As measured, LaAg (Pm-3m) has a band gap of 0 eV (a metal, no gap). DFT (r2SCAN) predicts that CsCl-type LaAg [Pm-3m] has a calculated band gap of 0.0 eV.
DFT-PBEsol predicts that SnC [P42/mnm] (+0.5% uniaxial strain along [001]) (remark: doubtful) has a total (electronic + ionic) dielectric constant of 13.
PET-MAD-S 1.6 (machine-learned potential) gives Au6SrF8 [R-3, no. 148] a mean atomic volume of 16 Å^3/atom.
In the lab, unstrained CaF2 (Fm-3m) shows a volume of 13.50 Å³/atom (100 K, diffraction). DFT (LDA) gives cubic CaF2 (-2.25% strain applied along the [111] axis) a mean atomic volume of 12 Å^3/atom.
DFT (LDA) predicts that ordered In0.8Ga0.2Sb [Imm2, no. 44] has a mean atomic volume of 32 Å^3/atom.
r2SCAN+D3(BJ)-ATM predicts that WVP2 [Imm2, no. 44] has a formation energy of -0.7 eV per atom.
DFT-PBEsol predicts that MgSc2In [Fm-3m] has an intrinsic resistivity at 300 K of 28 μΩ cm.
In the lab, Ca3GeO (Imma) shows an optical gap of 0.8 eV (from a Tauc plot for a direct gap, at room temperature, by diffuse reflectance, on a pressed powder). hybrid DFT (HSE06) gives Ca3GeO [Imma, no. 74] a calculated band gap of 0.6 eV.